First-principles data

Within DFT (r2SCAN), MgInBr2Cl in P4/mmm is found to have a maximum phonon frequency at Γ (simulation cell) of 320.1 cm-1.

Within MACE-MPA-0 (machine-learned potential), ScAgTe2 in R3m is found to have a cell volume per atom of 29.8 Å³ per atom.

Within AK13, CdI2-type tin diselenide (+2% uniaxial deformation along [0001], cell otherwise fixed) is found to have a calculated Eg of 1.40 eV. As measured, unstrained SnSe2 (P-3m1) has a band gap of 1.2 eV (300 K, optical absorption).

B2AsN in P-4m2 (+1.5% biaxial strain parallel to (001), zero out-of-plane strain) was studied in r2SCAN+D3(BJ)-ATM, where its calculated Eg equals 0.21 eV.

CaPd2Ag4 in I4/mmm was studied in hybrid DFT (HSE06), where its cell volume per atom equals 18.9 Å³ per atom.

Within PET-MAD-S 1.6 (machine-learned potential), Ti4Zn in I4/mmm (remark: doubtful: it relaxed to a cell whose proportions differ from the given one's by over 8%) is found to have a cell volume per atom of 16.6 Å³ per atom.

Within r2SCAN+rVV10, SrGe2Br6 in C2/m is found to have a calculated Eg of 2.72 eV.

NiPdZn5 in P4/mmm was studied in DFT (PBEsol) (remark: without LO-TO splitting), where its highest phonon wavenumber at q = 0 (without LO–TO splitting) equals 271 cm-1.

Within DFT (r2SCAN), Cd6SSe4Te in P3m1 (remark: without LO-TO splitting) is found to have a highest phonon wavenumber at q = 0 (without LO–TO splitting) of 275 cm-1.

BaSr2CaSe4 in Cmmm was studied in DFT (PBEsol), where its cell volume per atom equals 29.9 Å³ per atom.

NbAg4 in I4/m was studied in hybrid DFT (HSE06), where its cell volume per atom equals 17.4 Å³ per atom.

Ni2Co3Pd in P-6m2 (-1.5% (11-20) biaxial strain) was studied in DFT (r2SCAN), where its min. optical phonon freq. at Γ (imag. as negative) equals 66.64 cm-1.

NiCuAl2 in R3m was studied in r2SCAN+rVV10, where its cell volume per atom equals 13.0 Å³ per atom.

Sc2S in P4/nmm (-0.75% (100) biaxial strain) was studied in DFT (r2SCAN), where its cell volume per atom equals 20.3 Å³ per atom.

K4SSe in R-3m was studied in HLE17 (remark: doubtful), where its orientationally averaged effective hole mass (harmonic average) equals 7.461 m_e.

L12 Pt3Al (uniaxially strained by -2.25% along [111]) was studied in hybrid DFT (HSE06), where its cell volume per atom equals 14.5 Å³ per atom.

Within PET-OMAD-S (machine-learned potential), SrPtZn in P-6m2 is found to have a formation energy per atom of -0.64 eV atom⁻¹.

Within DFT (r2SCAN), Pb2GeSi7 in Imm2 is found to have a crystal density of 4.792 g cm⁻³, a mean nearest-neighbour distance of 2.441 Å, a lattice constant a of 4.031 Å, a b of 4.046 Å, a c-axis length of 29.05 Å and a ⟨d⟩ from the Pb site to its 4 NNs of 2.625 Å.

Within PET-OMat-S (machine-learned potential), Ba3Bi2 in R-3 (remark: without LO-TO splitting) is found to have a highest phonon wavenumber at q = 0 (without LO–TO splitting) of 100 cm-1.

Sn4SSeTe2 in R-3m (at 1.5 GPa) was studied in DFT (PBEsol) (remark: without LO-TO splitting), where its highest phonon wavenumber at q = 0 (without LO–TO splitting) equals 197 cm-1.

Within DFT (LDA), RuCuGa2 in Fm-3m is found to have a c44 of 78.25 GPa and an isotropic Poisson ratio (VRH) of 0.437.

Within SCAN+rVV10, Al2BAs3 in I-4m2 (-0.75% (001) biaxial strain) is found to have an E(ε) − E(0) of 1.172 meV per atom and a mean in-plane normal stress in the tension-positive convention of -1.214 GPa.

CO2 in Pna21 was studied in hybrid DFT (HSE06), where its calculated Eg equals 9.88 eV.

HfZrS2Te2 in Cm was studied in rev-vdW-DF2, where its cell volume per atom equals 26.7 Å³ per atom.